Calculated properties

Q: What does PBE give for the (0001) surface plane of AuMg3 [P-3c1] (12.9 Å film)?
A: The specific surface energy is 0.79 J/m².

Q: What does PBEsol give for the neutral C_i defect in TiHf2C3 [I4/mmm] (30-atom cell)?
A: The maximum displacement of a host atom from its unrelaxed position is 0.353 Å.

Task: estimate the PBE result for the (11-20) surface plane of GaLiS2 [R3m] (5.4 Å film).
Answer: average nearest-neighbor distance 2.309 Å, slab thickness between the outermost nuclei 4.536 Å and shortest nearest-neighbor distance 2.200 Å

Q: What does HSE06@PBE give for Ge5STe4 [Cm]?
A: The calculated bandgap is 0.87 eV.

Q: What does PBEsol give for Al3In2PAs4 [Imm2]?
A: The conduction-band effective mass is 0.08 m_e.

Task: estimate the PBE result for the (010) surface plane of Ge2N2O [Cc] (5.4 Å film) (remark: doubtful: it includes the strain energy of another functional's geometry).
Answer: specific surface energy 1.09 J/m²

Q: What does PBE+D3 give for the neutral V_O defect (site 8 of 8) in Zn3CdO4 [Cm] (32-atom cell, from the pure elements) (remark: doubtful: it includes the strain energy of another functional's geometry)?
A: The formation energy is 3.13 eV.

Task: estimate the PBEsol result for GaInNSb [P3m1].
Answer: E_form 0.10 eV atom⁻¹

Task: estimate the WC result for the (001) surface plane of Ni4Co [C2/m] (15.7 Å film).
Answer: density of states N(E) averaged over approximately E_F ± 0.2 eV 1.426 states/eV per atom, spin polarisation near the Fermi level -76.85 % and maximum local spin moment 1.703 μB

Q: What does PBEsol give for Pt2MoW [Pmm2]?
A: The E_form is -0.32 eV atom⁻¹.

Q: What does PBE give for the (101) surface plane of CuAl2-type CrSb2 (4.3 Å film)?
A: The density of states N(E) averaged over approximately E_F ± 0.2 eV is 0.633 states/eV per atom, the spin polarisation near the Fermi level is 34.92 % and the maximum local spin moment is 3.366 μB.

Q: What does HSE06 give for InGaSeTe [P3m1]?
A: The calculated bandgap is 0.84 eV.

Task: estimate the PBEsol result for the N_Si defect in hexagonal diamond Si [P6_3/mmc] (under -1.5% of biaxial strain in the (0001) plane, 2.78% N).
Answer: lattice parameter along the a axis 3.769 Å, lattice parameter c 6.256 Å, average distance from the impurity site to the 4 nearest atoms 1.990 Å and volumetric strain based on volume per atom -1.828 %

Q: What does LDA give for HgZn2Cd9S12 [Cm]?
A: The conduction-band effective mass is 0.10 m_e.

Task: estimate the PBE result for the (110) surface plane of NbO2 [I4_1/a] (10.3 Å film).
Answer: average nearest-neighbor distance 1.947 Å, slab thickness between the outermost nuclei 9.583 Å and shortest nearest-neighbor distance 1.845 Å

Task: estimate the PBEsol result for the (010) surface of B33 ZrNi [Cmcm] (14.8 Å film).
Answer: E_vac − E_F 3.65 eV

Q: What does HSE06@PBE give for the (110) surface plane of β-SiC (15.4 Å film, hydrogen-capped)?
A: The ionisation energy is 5.67 eV.

Q: What does PBE give for the (100) surface of TaNO [C2/m] (18.7 Å film)?
A: The CBM depth below vacuum is 4.58 eV.

Task: estimate the PBE result for a (110) slab of WNi (about 9 Å thick).
Answer: calculated bandgap 0.00 eV

Q: What does PBE+D3(BJ) give for a sheet of TaSe2 [P63/mmc] (2 layers)?
A: The E_vac − E_F is 5.39 eV.
Experimentally, TaSe2 (P63/mmc) has a work function of 5.5 eV (film, 4 layers, in-situ ultraviolet photoemission).

Q: What does PBEsol give for the (11-20) surface of h-ScN [P63/mmc] (9.2 Å film)?
A: The ionisation energy is 3.08 eV.

Q: What does PBEsol give for t-HfO2 (remark: doubtful: it includes the strain energy of another functional's geometry)?
A: The E_form is -3.62 eV atom⁻¹.
As measured, HfO2 (phase not stated) has a formation enthalpy of -1114 kJ/mol (298 K).

Task: estimate the PBE result for a (0001) slab of Co (about 14 Å thick).
Answer: E_vac − E_F 4.92 eV

Q: What does EAM (force field) give for the (110) surface plane of NiCoFe2 [Pmmm] (8.2 Å film)?
A: The specific surface energy is 1.59 J/m².